First-principles data

When LiGaO2 (P4/mmm) is calculated with MACE-MPA-0 (machine-learned potential), the volume is 8.7 Å³ per atom. Experiment gives LiGaO2 (Pna21) a volume of 10.75 Å³/atom (diffraction).

When Ni2CuSn (Amm2) (at p = 6 GPa) is calculated with GGA-PBEsol, the theoretical energy band gap is 0.00 eV.

When VGe2Sb (R3m) is calculated with GGA-PBE, the formation energy from the elements is 0.22 eV/atom.

When CeC3O6H3 (R3m) is calculated with GGA-PBEsol, the total magnetic moment per atom is 0.08 μB/atom.

When InGaAl2Sb4 (P3m1) (-1% biaxial strain in the (0001) plane) is calculated with HSE, the theoretical direct band gap is 0.624 eV.

We ran GGA-PBE on ordered In0.5Ga0.25Al0.25O (P-31m) (-1% equibiaxial strain in (0001)) and found that its volume is 12.5 Å³ per atom.

We ran PW91 on a sheet of TiS2 (on the lattice of SnS2) and found that its electron effective mass m* is 0.29 m_e.

We ran GGA-PBEsol on AgNa7O4 (R-3m) and found that its mass density is 2.281 g/cm^3, its mean nearest-neighbour distance is 2.121 Å, its lattice parameter a is 7.159 Å, its c is 16.37 Å and its mean bond length between the Na site and its 2 nearest neighbours is 2.163 Å.